DFT-PBEsol gives Ruddlesden–Popper K2NiF4 (remark: not the ground state) an average volume per atom of 14.8 Å^3/atom. When it is measured, the volume is 15.06 Å³/atom (diffraction). DFT-PBEsol gives HfZr7N8 (C2/m, No. 12) (-1.5% (001) biaxial strain) an average volume per atom of 11.5 Å^3/atom. MACE-MPA-0 (machine-learned potential) predicts that In2GaAlO4 (P-3m1, No. 164) has a bulk modulus B of 131 GPa. RPBE predicts that HfSi3O8 (P2/m, No. 10) has a computed minimum direct energy gap of 1.944 eV. AM05 gives β1-Cu3Al (Fm-3m) a mean density of states in a window of roughly ±0.2 eV centred on E_F of 0.263 states/eV per atom and a Fermi velocity averaged over the Fermi surface of 11.90 10⁵ m/s. RPBE gives a sheet of C a work function φ of 4.22 eV. DFT-PBE predicts that Bi2RuFeO6 (R3, No. 146) ((11-20) in-plane biaxial strain of -3%, no out-of-plane cell relaxation) has a mean density of states in a window of roughly ±0.2 eV centred on E_F of 0.567 states/eV per atom, a spin polarisation of the electronic states near the Fermi level of 21.82 % and a largest atomic spin magnetic moment of 3.418 μ_B. DFT-PBE predicts that cubic LaAlO3 (Pm-3m) (+1.6% biaxial strain in the (001) plane) has a computed minimum direct energy gap of 3.446 eV. Experimentally, unstrained LaAlO3 (perovskite, R-3c) has a band gap of 5.6 eV. SevenNet-l3i5 (machine-learned potential) gives PbCaSn2O6 (P4/mmm, No. 123) a lowest zone-center optical phonon frequency (negative if imaginary) of -200.8 cm⁻¹. PBE0@PBE gives Mg2HfGeO6 (R3, No. 146) a computed electronic band gap of 6.47 eV. PBE+U gives Li2CdMn3O8 (R-3m, No. 166) (+3% (11-20) biaxial strain) a largest atomic spin magnetic moment of 3.163 μ_B. DFT-PBE gives NdNi2P4 (Fddd, No. 70) a cell parameter a of 5.158 Å, a b-axis length of 9.291 Å and a cell parameter along the c axis of 19.22 Å.